Simulation summary

CsVBr6 [F-43m] by LDA -> volume 30 Å³ per atom
L12 PtNi₃ [Pm-3m, cubic] by r²SCAN -> volume 12 Å³ per atom
Ni3S4 [Fd-3m] by MACE-MPA-0 (machine-learned potential) -> volume 15 Å³ per atom [experiment: volume 15.10 Å³/atom (diffraction)]
Pd₉AlSn₂ [P4/mmm, tetragonal] by GGA-PBEsol -> volume 15 Å³ per atom
TiSHI [R3m, rhombohedral] by r2SCAN+D3(BJ) -> volume 17 Å³ per atom
SrAu₂Zn₂ [P4/nmm, tetragonal] by r2SCAN+SOC -> volume 21 Å³ per atom
InGa₅Al₂As₈ [C2, monoclinic], at 4.5 GPa by r²SCAN -> volume 22 Å³ per atom
IrRu₆ [R-3m, rhombohedral] by GGA-PBEsol -> volume 13 Å³ per atom
Mg₂CdBN₃ [P6₃/mmc, hexagonal] by B1WC -> volume 14 Å³ per atom
Li₇NbO₆ [R3, rhombohedral] by r²SCAN -> volume 9 Å³ per atom
Ti₂Ag₅ [I4/mmm, tetragonal] by MACE-MPA-0 (machine-learned potential) -> volume 18 Å³ per atom
4H-SnS2 [P63mc] by MACE-MPA-0+D3(BJ) (machine-learned potential) -> volume 22 Å³ per atom